DFT results

Calculations on R8 elemental tin with PBEsol yield a volume per atom of 30.2 A^3/atom. As measured, Sn (I41/amd) has a volume of 27.06 Å³/atom (298 K, diffraction).

With SevenNet-0 (machine-learned potential), we obtain for Ga4Al2P3Sb3 (P-4m2) (+2.4% [110] uniaxial strain) a volume per atom of 25.0 A^3/atom.

With PET-OMat-S (machine-learned potential), we obtain for Pb3Ge2Se5 (R-3m) a volume per atom of 27.0 A^3/atom.

Calculations on In2GaAlO6 (P-6m2) (+1.6% [0001] uniaxial strain) with PBEsol yield a volume per atom of 11.3 A^3/atom.

Calculations on NiFe (Pm-3m) with PBE yield a volume per atom of 11.7 A^3/atom. When NiFe (P4/mmm) is measured, the volume is 11.49 Å³/atom (diffraction).

With PET-OMAD-S (machine-learned potential), we obtain for SnSi3 (P-4m2) a volume per atom of 23.2 A^3/atom.

With r2SCAN+D3(BJ), we obtain for trigonal tellurium (under 6 GPa) a volume per atom of 29.0 A^3/atom. When Te (P3121) at ambient pressure is measured, the volume is 34.00 Å³/atom (diffraction).

With r2SCAN+D3(BJ), we obtain for Se (elemental selenium) (P3121) (remark: doubtful: it relaxed to a cell whose proportions differ from the given one's by over 8%) a volume per atom of 26.9 A^3/atom. In experiments on it, the volume is 27.10 Å³/atom (diffraction).